formula & symmetry & system & experiment & theory & remark & result \\
\hline
AsCsGaH & P3m1, #156 & on the lattice of CsGaPH & - & r2SCAN meta-GGA & - & average nearest-neighbor distance ⟨d$_{NN}$⟩ 2.101 angstrom; average nearest-neighbor distance at the 3-coordinate As site 2.447 angstrom \\
Pd$_5$Si$_4$Ti & P4/mmm, #123 & on the lattice of TiRu5Si4 & - & r2SCAN+D3(BJ)-ATM & - & net spin moment 0.1 μ_B/atom \\
CuLiMgSe$_4$Sn & I$\bar{4}$, #82 & - & - & PET-OMAD-S (machine-learned potential) & - & Hill shear modulus 16.27 GPa; Young's modulus (Voigt–Reuss–Hill average) 43.48 GPa; elastic modulus C$_{11}$ 57.36 GPa; elastic modulus C$_{12}$ 38.58 GPa; elastic modulus C$_{13}$ 37.07 GPa; elastic modulus C$_{33}$ 57.92 GPa \\
CuLiP$_2$ & C2/m, #12 & - & - & PET-MAD-S 1.6 (machine-learned potential) & - & B$_0$ 40 GPa \\
As$_2$Cd$_2$Sr & P$\bar{3}$m1, #164 & - & - & PBEsol on HSE06 bands+SOC & - & direction-averaged μ$_e$ at 300 K 1929 cm2/V·s; in-plane (basal) electron mobility at 300 K 2210 cm2/V·s; c-axis component of the electron mobility tensor at 300 K 1366 cm2/V·s; μ$_h$ (300 K, directional average) 195.5 cm2/V·s; basal-plane hole mobility at 300 K 234.2 cm2/V·s; μ$_h$ along c at 300 K 118.2 cm2/V·s \\
Sb2Ga2Al3As7 & R3m & - & - & DFT (PBEsol) & - & volume 25 Å3/atom \\
BiCaClS$_2$ & C2/m, #12 & - & - & DFT (PBEsol) & - & lowest ω$_{opt}$(Γ) (< 0 if imaginary) 35.47 1/cm; mean high-frequency relative permittivity 6.068; long-wavelength refractive index n$_∞$ averaged over polarisation directions 2.463 \\
GaPt$_3$ & Pm$\bar{3}$m, #221 & on the lattice of Pt3Sn & - & DFT (PBEsol) & - & lowest ω$_{opt}$(Γ) (< 0 if imaginary) 64.81 1/cm \\
NiSnO3 & R-3 & - & - & DFT (PBEsol) & - & enthalpy of formation -1.2 eV/atom \\
ScAl2Ga2N5 & R3m & - & - & DFT (PBEsol) & - & volume 12 Å3/atom \\
CsRb2TaSe4 & I-42m & - & - & r2SCAN meta-GGA & - & volume 38 Å3/atom \\
F$_6$NO$_2$P & C2/m, #12 & at 3 GPa & - & SevenNet-l3i5+D3(BJ) (machine-learned potential) & - & lowest ω$_{opt}$(Γ) (< 0 if imaginary) 22.28 1/cm \\
MoNi$_2$ & C2/c, #15 & - & - & HSE06 hybrid DFT & - & density of states N(E) averaged over approximately E$_F$ ± 0.2 eV 0.521 states/eV per atom \\
Ag$_2$Al$_2$S$_3$Se & C2, #5 & - & - & PET-OMAD-S (machine-learned potential) & - & v$_t$ (polycrystal) 2.038 km/s; Θ$_D$ (elastic) 246.4 K \\
NiGa$_2$S$_4$ (nickel gallium sulfide) & C2/m, #12 & - & NiGa2S4 (P-3m1): band gap = 1.6 eV (0 K, indirect absorption edge against temperature) & HSE06 hybrid DFT & - & calculated band gap 1.8 eV \\
PdFeOTe & P4/nmm & -1% uniaxial strain along [110] & - & r2SCAN meta-GGA & doubtful: it relaxed to a cell whose proportions differ from the given one's by over 8% & density of states N(E) averaged over approximately E$_F$ ± 0.2 eV 0.434 states/eV per atom; spin polarization near E$_F$ -30.49 %; maximum local spin moment 3.720 μ_B; strain energy 1.232 meV atom⁻¹; uniaxial stress (tension positive) -2.262 GPa \\
CuGaSeTe & Cc, #9 & - & - & r2SCAN meta-GGA & - & enthalpy of formation -0.5 eV/atom \\
PbWO$_4$ (lead tungstate) & Cmcm, #63 & - & PbWO4 (I41/a): optical gap = 3.8 eV (Urbach fit of room-temperature absorption edge) & HSE06 hybrid DFT & - & calculated lowest direct band-gap energy E$_{dir}$ 2.449 eV; directional harmonic mean hole mass ⟨1/m$_h$*⟩⁻¹ 0.871 m₀ \\
PdP$_2$ (palladium diphosphide) & C2/c, #15 & - & band gap = 0.65 eV & DFT (PBEsol) & - & calculated band gap 0.2 eV \\
AgBiF$_4$ & I4$_1$/amd, #141 & - & - & PBEsol+D3 & - & lowest ω$_{opt}$(Γ) (< 0 if imaginary) 80.98 1/cm \\
VW$_2$ & I4/mmm, #139 & +1.5% shear strain between [001] and [110] & - & HSE06 hybrid DFT & - & lowest ω$_{opt}$(Γ) (< 0 if imaginary) 162.2 1/cm \\
PRhZr & F$\bar{4}$3m, #216 & - & - & PBEsol+DMFT & - & long-time d-shell moment in the paramagnet (maximum over sites) 0.000 μ_B; maximum equal-time d-shell moment 1.197 μ_B \\
NbOsP & F-43m & - & - & PET-OMat-S (machine-learned potential) & - & B$_0$ 207 GPa \\
AgCl$_6$GeTl & P312, #149 & - & - & r2SCAN meta-GGA & - & directional harmonic mean hole mass ⟨1/m$_h$*⟩⁻¹ 1.754 m₀ \\
ordered Ga$_{0.5}$Al$_{0.5}$P & P$\bar{4}$m2, #115 & -1.5% uniaxial strain along [100] & - & PET-OMat-S (machine-learned potential) & - & lattice thermal conductivity (κ$_{xx}$ + κ$_{yy}$ + κ$_{zz}$)/3 at 300 K 46.26 W/(m K); κ$_L$ perpendicular to c at 300 K 50.33 W/(m K); c-axis phonon thermal conductivity κ$_{ph}$ at T = 300 K 38.12 W/(m K); κ$_l$,avg (300 K, no isotope scattering) 47.50 W/(m K) \\
CdHg$_2$MgSe$_4$ & I$\bar{4}$2m, #121 & - & - & PBE0 & - & calculated lowest direct band-gap energy E$_{dir}$ 1.704 eV; Hill shear modulus 16.46 GPa; Young's modulus (Voigt–Reuss–Hill average) 44.52 GPa; elastic modulus C$_{11}$ 63.56 GPa; elastic modulus C$_{12}$ 44.63 GPa; elastic modulus C$_{13}$ 43.93 GPa \\
Br$_2$GeI$_2$In$_2$ & C2/m, #12 & on the lattice of In2SnBr2I2 & - & DFT (PBEsol) & - & calculated band gap 1.2 eV \\
BiMoSb & I4/mmm, #139 & at 2 GPa & - & r2SCAN-L & doubtful & density of states N(E) averaged over approximately E$_F$ ± 0.2 eV 0.563 states/eV per atom \\
HfNbS$_6$Sn & R3, #146 & - & - & DFT-LDA & - & density of states N(E) averaged over approximately E$_F$ ± 0.2 eV 0.238 states/eV per atom \\
AlBaNiPd & R3m, #160 & - & - & DFT (PBEsol) & - & elastic modulus C$_{13}$ 31.46 GPa; elastic modulus C$_{33}$ 88.53 GPa; elastic modulus C$_{44}$ 14.60 GPa; unscreened plasma energy averaged over polarisation directions 4.326 eV; basal-plane Drude plasma energy ħω_p 4.984 eV; ρ$_{0λ}$ averaged over transport directions 13.95 10⁻¹⁶ Ω m² \\
LaSiZn & Imma, #74 & - & - & r2SCAN meta-GGA & - & volume 22 Å3/atom \\
ordered Cd$_{0.25}$Hg$_{0.75}$Te & I$\bar{4}$2m, #121 & +6.75% shear strain between [001] and [110] & - & r2SCAN0 & doubtful & calculated band gap 0.8 eV \\